Ta2NbRu (space group Fm-3m), (110) surface, 11.3 Å film; DFT (r2SCAN); theoretical band gap 0.0 eV
HfPtSe2Te2 (space group #164), Te-site I, 1 out of 8; hybrid DFT (HSE06); D(E) averaged from about 0.4 eV below to about 0.4 eV above EF 0.214 states/eV per atom
Mg2HgS3 (space group #43); HISS; theoretical largest eigenvalue gap in the neighborhood of the Fermi level 3.268 eV; theoretical energy gap between occupied and unoccupied states 3.268 eV
CsRb2MgBr5 (space group #71), (1 0 0) surface plane, 10.5 Å thin film; HISS; theoretical minimum direct energy gap 4.968 eV
HfCrP (space group Pnma); rMS-RPBEl; magnetic moment 0.4 μB per atom
Hf4ZnN2S (space group #187), N-site C, 1 out of 8; DFT-PBEsol; D(E) averaged from about 0.4 eV below to about 0.4 eV above EF 0.297 states/eV per atom
Hf7TiIr4 (space group #8), dopants on nearby sites; DFT-PBEsol (remark: doubtful: the cells may differ in a second way, such as a distortion that only some of them made, so their differences needn't come from the stated change); defect pairing energy (negative when pairing is favourable) -0.222 eV
Y2PdGa (space group #123), (1 1 0) surface plane, 9.9 Å thin film; hybrid DFT (HSE06) (remark: doubtful: it includes the strain energy of another functional's geometry); surface energy 1.1 J m-2
Mo3Pd13 (space group #38); DFT-PBEsol; D(E) averaged from about 0.4 eV below to about 0.4 eV above EF 0.906 states/eV per atom
Y2NiZnO6 (space group #148), (11-20) surface plane, 8.1 Å thin film; hybrid DFT (HSE06); electron affinity χ 5.4 eV
NbRuAl2 (space group P4/mmm); LAK; D(E) averaged from about 0.4 eV below to about 0.4 eV above EF 0.539 states/eV per atom
Ga3AlSb4 (space group #20), Al-site Pb, 1 out of 4; PET-MAD-S 1.6 (machine-learned potential); ΔE_sub 1.1 eV
Al3InPSb3 (space group #6); PET-OMat-S (machine-learned potential); VRH shear modulus G 26.73 GPa; E_VRH 68.00 GPa; highest zone-center phonon frequency of the computed cell 409.8 1/cm; formation energy referenced to the R3m phases of Al4PSb3 and In4PSb3 -3.071 meV/atom; Voigt-Reuss-Hill Poisson ratio ν_VRH 0.272; calculated Vickers hardness (empirical relation) 4.036 GPa
Fe2Co2Ni (space group #107), (1 0 0) surface plane, 6.1 Å thin film; DFT-PBEsol; D(E) averaged from about 0.2 eV below to about 0.2 eV above EF 0.999 states/eV per atom; spin polarisation near the Fermi level -62.00 %; maximum site-projected spin moment 2.887 μB
Hf2ZrIrAu2Al3 (space group Amm2), Nb substituting for Zr, 1 in 4; DFT (r2SCAN); ΔE_sub 1.2 eV
InGa4N5 (space group #8); M05; theoretical largest eigenvalue gap in the neighborhood of the Fermi level 3.228 eV; theoretical energy gap between occupied and unoccupied states 3.228 eV [lab value: InGa4N5 (alloy, P63mc): band gap 2.66 eV (film, 45 nm, band-edge photoluminescence peak)]
Ti2NbSn (space group #123), neutral Ti antisite on the Sn site, 32-atom supercell, elemental reference states; optB88-vdW (remark: doubtful: it includes the strain energy of another functional's geometry); energy of formation 1.6 eV
Y2AgCu4Ga3 (space group #115), neutral Y-site vacancy, 30-site supercell; hybrid DFT (HSE06); D(E) averaged from about 0.4 eV below to about 0.4 eV above EF 0.415 states/eV per atom
TaTcIrAl (space group #216), (1 1 0) surface plane, 6.5 Å thin film; PET-OMat-S (machine-learned potential); surface energy 2.6 J m-2
V2Ti2O7 (space group #2), (0 1 0) surface plane, 15.0 Å thin film; r²SCAN+rVV10 (remark: doubtful: it includes the strain energy of another functional's geometry); surface energy 1.3 J m-2
YCuIn (space group #189); HISS (remark: doubtful); D(E) averaged from about 0.2 eV below to about 0.2 eV above EF 0.330 states/eV per atom
PtCu3 (space group #166); DFT-PBEsol; theoretical band gap 0.0 eV [lab value: PtCu3 (disordered fcc (A1), Fm-3m): band gap 0 eV (metallic, no gap)]
TaPd2 (space group #139), (0 0 1) surface plane, 4.2 Å thin film; HSEsol; WF 5.1 eV
In2AlP2As (space group #156), neutral In-site vacancy (site 1 of 4), 48-atom supercell, elemental reference states; DFT-PBEsol (remark: doubtful); energy of formation 2.9 eV